La₂ScInO₆ in Fm-3m, no. 225 | SevenNet-l3i5 (machine-learned potential) (remark: without LO-TO splitting) | highest zone-center phonon 781 cm⁻¹
hexagonal-diamond Ge in P63/mmc, -2% biaxial strain in the (0001) plane | GFN1-xTB (tight binding) (remark: without LO-TO splitting) | highest zone-center phonon 249 cm⁻¹; vs measured: unstrained Ge (4-layer polytype, P63/mmc): highest zone-centre phonon 299 cm⁻¹ (powder, Raman)
CrFeB₈ in C2/m, no. 12 | PET-OMat-S (machine-learned potential) (remark: without LO-TO splitting) | highest zone-center phonon 935 cm⁻¹
cassiterite (SnO₂), +1% biaxial strain in the (001) plane | MACE-MPA-0 (machine-learned potential) (remark: without LO-TO splitting) | highest zone-center phonon 690 cm⁻¹; vs measured: unstrained SnO2 (rutile, P42/mnm): highest zone-centre phonon 782 cm⁻¹ (single crystal, B2g, Raman active)
Fe₃CoPd₄Ni₄ in Pmm2, no. 25 | MACE-MPA-0 (machine-learned potential) (remark: without LO-TO splitting) | highest zone-center phonon 232 cm⁻¹
Hf2PbSiO8 in I-4m2 | DFT (PBE) (remark: without LO-TO splitting) | highest zone-center phonon 896 cm⁻¹
rock-salt PbTe in Fm-3m, no. 225 | SevenNet-l3i5 (machine-learned potential) (remark: without LO-TO splitting) | highest zone-center phonon 44 cm⁻¹; vs measured: highest zone-centre phonon 31.69 cm⁻¹ (300 K, zone-centre TO phonon)
NaMgGa2Ge2 in P3m1 | PET-OMat-S (machine-learned potential) (remark: without LO-TO splitting) | highest zone-center phonon 192 cm⁻¹
SnPbGe2 in Pmm2, -2.4% biaxial strain in the (100) plane, other dimensions held | PET-OMAD-S (machine-learned potential) (remark: without LO-TO splitting) | highest zone-center phonon 240 cm⁻¹
CuAu-type CuInSe₂, -1% biaxial strain in the (001) plane | WC (remark: without LO-TO splitting) | highest zone-center phonon 212 cm⁻¹; vs measured: unstrained CuInSe2 (I-42d): highest zone-centre phonon 212 cm⁻¹ (unpolarised far-infrared reflectivity)
FeRhPdNi in Pmmm, no. 47 | DFT (PBE) (remark: without LO-TO splitting) | highest zone-center phonon 236 cm⁻¹
B2 LaMg, +1% biaxial strain in the (110) plane | DFT (PBEsol) (remark: without LO-TO splitting) | highest zone-center phonon 203 cm⁻¹
WC-type MoP, +1.12% shear strain between [1-100] and [11-20] | DFT (PBE) (remark: without LO-TO splitting) | highest zone-center phonon 399 cm⁻¹; vs measured: unstrained MoP (P-6m2): highest zone-centre phonon 409 cm⁻¹ (single crystal, Raman at room temperature)
InScSTe₂, sheet, +1% biaxial strain in its plane | PET-OMat-S (machine-learned potential) (remark: without LO-TO splitting) | highest zone-center phonon 258 cm⁻¹
CdGeN2 in P3m1 | DFT (PBE) (remark: without LO-TO splitting) | highest zone-center phonon 785 cm⁻¹
BaPbSn₂O₆ in P4/mmm, no. 123 | SevenNet-l3i5 (machine-learned potential) (remark: without LO-TO splitting) | highest zone-center phonon 667 cm⁻¹
MgSiAs₂ in Pna2₁, no. 33, on the lattice of MgSiP2 | DFT (PBEsol) (remark: without LO-TO splitting) | highest zone-center phonon 454 cm⁻¹
zinc-blende GaSb in F-43m, no. 216, +3% uniaxial strain along [111] | DFT (PBE) (remark: without LO-TO splitting) | highest zone-center phonon 209 cm⁻¹; vs measured: unstrained GaSb (zinc blende, F-43m): highest zone-centre phonon 225.6 cm⁻¹ (Raman scattering)
alpha-CsCl in Pm-3m, no. 221 | DFT (PBE) (remark: without LO-TO splitting) | highest zone-center phonon 74 cm⁻¹; vs measured: CsCl (Pm-3m): highest zone-centre phonon 101 cm⁻¹ (film, far-infrared transmission)
LiAg2Ga in Fm-3m, on the lattice of LiAg2Al | PBE+D3 (remark: without LO-TO splitting) | highest zone-center phonon 357 cm⁻¹
NaCl-type LaSb, -1% biaxial strain in the (001) plane | PET-OMat-S (machine-learned potential) (remark: without LO-TO splitting) | highest zone-center phonon 117 cm⁻¹
GeSe, sheet, +3% biaxial strain in its plane | PET-OMat-S (machine-learned potential) (remark: doubtful: it relaxed to a cell whose proportions differ from the given one's by over 8%; without LO-TO splitting) | highest zone-center phonon 237 cm⁻¹
Janus SnSSe in P3m1 | MACE-MPA-0+D3(BJ) (machine-learned potential) (remark: without LO-TO splitting) | highest zone-center phonon 305 cm⁻¹
Hf2Sn2PI in P4mm | DFT (PBE) (remark: without LO-TO splitting) | highest zone-center phonon 229 cm⁻¹
SnGe₃Se₄ in Cmmm, no. 65 | SevenNet-0 (machine-learned potential) (remark: without LO-TO splitting) | highest zone-center phonon 150 cm⁻¹
TiReSi in P-62m, no. 189, +2% uniaxial strain along [0001] | SevenNet-l3i5 (machine-learned potential) (remark: without LO-TO splitting) | highest zone-center phonon 364 cm⁻¹
hexagonal diamond Si in P6₃/mmc, no. 194, +4.5% biaxial strain in the (0001) plane | SCC-DFTB (tight binding) (remark: without LO-TO splitting) | highest zone-center phonon 493 cm⁻¹; vs measured: unstrained Si (4-layer polytype, P63/mmc): highest zone-centre phonon 516 cm⁻¹ (powder, Raman at room temperature)
GaSe, sheet, -1.5% uniaxial strain in its plane, at right angles to a shortest lattice vector | DFT (PBE) (remark: without LO-TO splitting) | highest zone-center phonon 296 cm⁻¹
cubic BaZrO3 in Pm-3m, +1.6% biaxial strain in the (110) plane, other dimensions held | DFT (PBE) (remark: without LO-TO splitting) | highest zone-center phonon 445 cm⁻¹; vs measured: unstrained BaZrO3 (cubic perovskite, Pm-3m): highest zone-centre phonon 516 cm⁻¹ (single crystal, infrared reflectivity with Kramers-Kronig analysis)
TaNb2C3 in R32, +1.5% uniaxial strain along [0001] | PET-MAD-S 1.6 (machine-learned potential) (remark: without LO-TO splitting) | highest zone-center phonon 521 cm⁻¹
In₄AlAs₅ in R3m, no. 160 | DFT (PBEsol) (remark: without LO-TO splitting) | highest zone-center phonon 349 cm⁻¹
rock-salt CaO in Fm-3m, at 3 GPa | rigid-ion Morse (force field) (remark: without LO-TO splitting) | highest zone-center phonon 415 cm⁻¹; vs measured: CaO (Fm-3m) at ambient pressure: highest zone-centre phonon 295 cm⁻¹ (infrared dielectric response)